CsO3Cl (R3m): theory against experiment

Lattice constant c: measured: 8.254 Å (298 K, X-ray diffraction) | calculated: PBEsol 8.301 Å; r2SCAN 8.174 Å; HSE06 8.604 Å
Lattice constant a: measured: 6.424 Å (298 K, diffraction) | calculated: HSE06 6.447 Å; r2SCAN 6.416 Å; PBE 6.482 Å; PBEsol 6.344 Å